Q: What does r2SCAN give for ordered Sc0.5Al0.5N (No. 26)?
A: The electronic part of the relative permittivity at the r²SCAN level is 5.37.

Task: estimate the r2SCAN result for chalcopyrite magnesium germanium phosphide.
Answer: electronic part of the relative permittivity at the r²SCAN level 8.38

Q: What does r2SCAN give for Al2CS (No. 122)?
A: The electronic part of the relative permittivity at the r²SCAN level is 6.02.

Task: estimate the r2SCAN result for sulvanite-type copper vanadium telluride.
Answer: electronic part of the relative permittivity at the r²SCAN level 10.09

Q: What does r2SCAN give for Mg3(BO3)2 (Pnnm)?
A: The electronic part of the relative permittivity at the r²SCAN level is 2.75.

Q: What does r2SCAN give for Ca2Na2TeO6 (No. 12)?
A: The electronic part of the relative permittivity at the r²SCAN level is 2.87.

Task: estimate the r2SCAN result for Cd2GeSe4 (I-4).
Answer: electronic part of the relative permittivity at the r²SCAN level 7.08

Task: estimate the r2SCAN result for InCdAgS3 (No. 8).
Answer: electronic part of the relative permittivity at the r²SCAN level 6.39

Q: What does r2SCAN give for GaLa3Se6 (No. 36)?
A: The electronic part of the relative permittivity at the r²SCAN level is 6.63.

Task: estimate the r2SCAN result for 6H-Ta2Ba4O9 (No. 176).
Answer: electronic part of the relative permittivity at the r²SCAN level 3.63

Q: What does r2SCAN give for Li3OCl (Pm-3m)?
A: The electronic part of the relative permittivity at the r²SCAN level is 2.98.

Task: estimate the r2SCAN result for ZrLu2O5 (No. 63).
Answer: electronic part of the relative permittivity at the r²SCAN level 3.71

Task: estimate the r2SCAN result for In2Ca2O5 (No. 62).
Answer: electronic part of the relative permittivity at the r²SCAN level 3.90

Task: estimate the r2SCAN result for Zn2AsN3 (Cmc21).
Answer: electronic part of the relative permittivity at the r²SCAN level 5.76

Task: estimate the r2SCAN result for WSc2Ba3O9 (No. 164).
Answer: electronic part of the relative permittivity at the r²SCAN level 4.56

Task: estimate the r2SCAN result for InScTe3 (No. 62).
Answer: electronic part of the relative permittivity at the r²SCAN level 9.93

Task: estimate the r2SCAN result for TaCu2RbTe4 (No. 40).
Answer: electronic part of the relative permittivity at the r²SCAN level 6.49

Q: What does r2SCAN give for AlCdSbS (No. 31)?
A: The electronic part of the relative permittivity at the r²SCAN level is 7.75.

Q: What does r2SCAN give for Rb2Pt(CN)4 (Imma)?
A: The electronic part of the relative permittivity at the r²SCAN level is 2.58.

Task: estimate the r2SCAN result for GaDy3O6 (No. 36).
Answer: electronic part of the relative permittivity at the r²SCAN level 3.88

Task: estimate the r2SCAN result for PdK2S2 (No. 71).
Answer: electronic part of the relative permittivity at the r²SCAN level 5.22

Q: What does r2SCAN give for chalcopyrite MgSnAs2 (I-42d)?
A: The electronic part of the relative permittivity at the r²SCAN level is 9.73.

Task: estimate the r2SCAN result for vanadium pentoxide (V2O5) (No. 12).
Answer: electronic part of the relative permittivity at the r²SCAN level 5.18
In experiments on V2O5 (Pmmn), the electronic permittivity is 4.

Q: What does r2SCAN give for Ba2YInTe5 (Cmc21)?
A: The electronic part of the relative permittivity at the r²SCAN level is 7.33.

Task: estimate the r2SCAN result for HfOS (P213).
Answer: electronic part of the relative permittivity at the r²SCAN level 6.52

Q: What does r2SCAN give for KGa3 (I-4m2)?
A: The electronic part of the relative permittivity at the r²SCAN level is 25.72.

Q: What does r2SCAN give for K4P2O7 (P63/mmc)?
A: The electronic part of the relative permittivity at the r²SCAN level is 2.21.

Q: What does r2SCAN give for BaCdOTe (P63mc)?
A: The electronic part of the relative permittivity at the r²SCAN level is 5.41.

Task: estimate the r2SCAN result for bismuth oxysulfide (Bi2O2S) (No. 139).
Answer: electronic part of the relative permittivity at the r²SCAN level 9.75

Task: estimate the r2SCAN result for GaHg2AgS4 (No. 121).
Answer: electronic part of the relative permittivity at the r²SCAN level 7.91

Q: What does r2SCAN give for Ruddlesden-Popper strontium orthotitanate?
A: The electronic part of the relative permittivity at the r²SCAN level is 4.55.
Experiment gives Sr2TiO4 (I4/mmm) an electronic permittivity of 4.5 (powder, infrared reflectivity fit).

Q: What does r2SCAN give for YAlCO (R-3m)?
A: The electronic part of the relative permittivity at the r²SCAN level is 6.30.